{"compound": "PdPt5ZnAl", "space_group": "I212121", "method": "DFT (PBEsol)", "ρ [g/cm3]": 16.83, "mean nearest-neighbour distance [Å]": 2.722, "unit cell dimension a [Å]": 5.478, "lattice parameter b [Å]": 5.478, "c lattice constant [Å]": 15.44, "Pt–neighbour distance averaged over the 12 closest atoms [Å]": 2.736}
{"compound": "orthorhombic GeSiO4", "space_group": "C222_1, #20", "system": "neutral O vacancy (V(O)) (site 1 of 2), cell size N_atoms = 24", "method": "HSE06@PBE", "calculated widest band gap in the vicinity of the Fermi level [eV]": 5.746, "calculated HOMO-LUMO gap [eV]": 5.746}
{"compound": "trigonal CdHgTe2", "space_group": "P3m1, #156", "system": "neutral Cd vacancy (V(Cd)), 36-atom host supercell, chemical potentials taken from the elemental phases", "method": "PET-OMat-S (machine-learned potential)", "formation enthalpy [eV]": 1.98}
{"compound": "monoclinic CoC2N2S2", "space_group": "C2/m, #12", "method": "rVV10", "magnetic moment [μ_B/atom]": 0.14}
{"compound": "rhombohedral Ga2PAs", "space_group": "R3m, #160", "system": "Sn dopant on a Ga site (Sn(Ga)) (next to 4 As), site fraction 1/16", "method": "DFT (PBE)", "calculated widest band gap in the vicinity of the Fermi level [eV]": 0.466, "calculated HOMO-LUMO gap [eV]": 0.000, "lab value": "undoped Ga2PAs (alloy, F-43m): band gap = 2.0 eV (300 K)"}
{"compound": "monoclinic Sn3Ge3N8", "space_group": "Pm, #6", "system": "Ga dopant on a Sn site (Ga(Sn)) (site 2 of 3), site fraction 1/6", "method": "PBE+D3(BJ)", "remark": "doubtful: it includes the strain energy of another functional's geometry", "ΔE_sub [eV]": -0.41}
{"compound": "monoclinic Bi3SbTe6", "space_group": "Pm, #6", "method": "SevenNet-0+D3(BJ) (machine-learned potential)", "ΔH_f [eV/atom]": -0.23}
{"compound": "CdSb-type zinc monoarsenide", "system": "(001) face, slab thickness = 7.6 Å", "method": "PBE+D3", "remark": "doubtful: it includes the strain energy of another functional's geometry", "surface energy σ [J/m2]": 0.67}